Calculated properties

With r2SCAN+rVV10, we obtain for alpha-SnO (remark: doubtful: it includes the strain energy of another functional's geometry) a relative total energy (Cmc21 phase taken as zero) of -154.4 meV atom⁻¹. Calculations on Pb3BPO3 (space group P63/mmc) with SevenNet-0 (machine-learned potential) yield a minimum optical phonon frequency ω_min at the Γ point (imaginary modes negative) of -35.02 cm^-1. Calculations on CaMgSi (space group Pnma) (-2.25% biaxial (001) strain at constant perpendicular cell length) with PET-MAD-S 1.6 (machine-learned potential) yield an E_strain of 9.799 meV atom⁻¹ and an average of the two in-plane principal stresses (tension taken as positive) of -3.203 GPa. With revPBE, we obtain for CuBiTeSe (space group Pmc21) (+3% biaxial (100) strain at constant perpendicular cell length) (remark: doubtful: the gap is so narrow that the bands may be crossed or inverted) a calculated direct gap Eg,dir of 0.538 eV. With HSE06 hybrid DFT, we obtain for a sheet of NiI2 an EA of 3.99 eV. With MACE-MPA-0 (machine-learned potential), we obtain for Hf4Ni7Ge6 (space group Im-3m) (+1.6% uniaxial strain along [001]) an E_strain of 2.391 meV atom⁻¹ and a uniaxial normal stress (compression negative) of 3.281 GPa. Calculations on rutile ZnF2 with SevenNet-l3i5 (machine-learned potential) yield an elastic stiffness constant C44 of 30.89 GPa, a Poisson's ratio (Voigt–Reuss–Hill average) of 0.349, a longitudinal wave velocity of the polycrystalline aggregate of 5.486 km s⁻¹, a polycrystalline shear wave velocity of 2.640 km s⁻¹ and a θD from the mean sound velocity of 383.5 K. Experimentally, it has a C44 of 39.5 GPa, a Poisson's ratio of 0.334 (rutile, 296 K, Hill average from single-crystal elastic constants, ultrasonic pulse), a longitudinal speed of sound of 5.643 km/s (rutile, 296 K, isotropic Hill average from single-crystal elastic constants, ultrasonic pulse), a transverse speed of sound of 2.82 km/s (rutile, 296 K, isotropic Hill average from single-crystal elastic constants, ultrasonic pulse) and a Debye temperature of 416.9 K (rutile, 298 K, from elastic constants, Hill average of single-crystal constants). With MACE-MPA-0 (machine-learned potential), we obtain for Ba2OsGaO6 (space group Fm-3m) (remark: not the ground state) a shear modulus (VRH average) of 63.59 GPa, a Young's modulus (Voigt–Reuss–Hill average) of 164.6 GPa, an elastic stiffness constant C11 of 190.2 GPa, an elastic stiffness constant C12 of 104.8 GPa, an elastic stiffness constant C44 of 83.04 GPa and a Poisson's ratio (Voigt–Reuss–Hill average) of 0.294.